First-principles data

DFT-r2SCAN run on Sr2K2NiO2Se2 in I4/mmm finished: magnetic moment per atom = 0.22 μB/atom
DFT-r2SCAN run on ScAu2Si2 in I4/mmm finished: average volume per atom = 17.6 Å^3/atom
DD-RSH-CAM run on PbZrO3 in P21/m, at 4 GPa finished: calculated electronic band gap = 4.37 eV
DFT-r2SCAN run on MnTe in Cmc21, under uniaxial strain of +2.4% in the [100] direction finished: average volume per atom = 31.7 Å^3/atom; vs experiment: unstrained MnTe (P63/mmc): volume 25.70 Å³/atom (300 K, diffraction)
DFT-r2SCAN run on CsNaSeF6 in P312, biaxial ε_∥ = -2%, (0001) plane (remark: without LO-TO splitting) finished: ω_max(Γ) = 528 cm^-1
PBEsol+D3 run on Mg4TeSe3 in P63mc (remark: doubtful: it includes the strain energy of another functional's geometry) finished: ΔH_mix relative to MgTe (P63mc) and MgSe (P63mc) = 8.045 meV per atom
DFT-r2SCAN run on Zn7S4Se3 in R3m finished: ΔE_f = -0.92 eV/atom
DFT-r2SCAN run on MgAu4Sn in F-43m finished: average volume per atom = 19.8 Å^3/atom
DFT-PBEsol run on Au2CaSiSe2Te2 in C2 finished: lowest zone-center optical phonon frequency (negative if imaginary) = 16.71 cm^-1
r²SCAN+rVV10 run on Sr2Ni2Ru2Si3Ge in C2 finished: near-Fermi-level density of states (DOS, window half-width ≈ 0.2 eV) = 0.347 states/eV per atom
rVV10 run on InSnSe3 in P-31m finished: average volume per atom = 28.9 Å^3/atom
DFT-HSE06 run on VWIrAu in Pmmm finished: calculated electronic band gap = 0.00 eV